Calculated properties

TiRu$_3$O$_8$ (space group #71)
functional: PET-OMat-S (machine-learned potential)
volume per atom: 11 Å3/atom

CaP$_2$ (space group #11)
functional: DFT-PBEsol
volume per atom: 19 Å3/atom

ScAgGa (space group #187)
functional: DFT-PBEsol
volume per atom: 18 Å3/atom

YAu$_2$Al (space group #225)
functional: hybrid DFT (HSE06)
volume per atom: 20 Å3/atom

BaLu$_2$Se$_3$ (space group #164)
functional: OFR2
volume per atom: 25 Å3/atom

beta-molybdenum monoboride, +1% biaxial strain in the (010) plane
functional: DFT-PBEsol
volume per atom: 10 Å3/atom
experiment: unstrained MoB (I41/amd): volume 10.23 Å³/atom (diffraction)

NiAg$_5$ (space group #65), -0.75% biaxial strain in the (001) plane
functional: DFT (r2SCAN)
volume per atom: 16 Å3/atom

HgGaSbTe (space group #160)
functional: MACE-MPA-0 (machine-learned potential)
volume per atom: 33 Å3/atom